Q: What does r2SCAN+rVV10 give for Cu3Sn in P63/mmc?
A: The cell volume per atom is 13.9 A^3/atom.
Experimentally, Cu3Sn (Cmcm) has a volume of 14.28 Å³/atom (293 K, diffraction).

Task: estimate the N12 result for Ti2H in C2/m, monoclinic.
Answer: electronic density of states near the Fermi level (within about 0.2 eV) 1.154 states/eV per atom and mean Fermi speed 3.136 10⁵ m/s

Task: estimate the DFT-PBEsol result for Sr2Bi2O2S3 in C2/m, monoclinic.
Answer: incompressibility 50 GPa

Q: What does BEEF-vdW give for AgCuAl2 in Pmm2, orthorhombic (cell parameters taken from AgCuZn2)?
A: The electronic density of states near the Fermi level (within about 0.2 eV) is 0.258 states/eV per atom and the mean Fermi speed is 7.495 10⁵ m/s.

Task: estimate the MACE-MPA-0 (machine-learned potential) result for magnesium boronitride in P63/m, hexagonal.
Answer: incompressibility 119 GPa

Q: What does PET-MAD-S 1.6 (machine-learned potential) give for Sc3Sb in Pm-3n, cubic?
A: The GH is 32.38 GPa, the Hill Young's modulus EH is 83.27 GPa, the elastic modulus C11 is 127.6 GPa, the elastic modulus C12 is 33.40 GPa, the elastic modulus C44 is 25.10 GPa and the Poisson's ratio (Hill) is 0.286.

Q: What does rev-vdW-DF2 give for 2H-WS2 in P63/mmc (-2% biaxial strain in the (0001) plane)?
A: The cell volume per atom is 17.4 A^3/atom.
Measurements on unstrained WS2 (P63/mmc) find a volume of 17.68 Å³/atom (diffraction).

Q: What does TASK give for Mg2Ge in Pnma?
A: The electronic density of states near the Fermi level (within about 0.4 eV) is 0.065 states/eV per atom.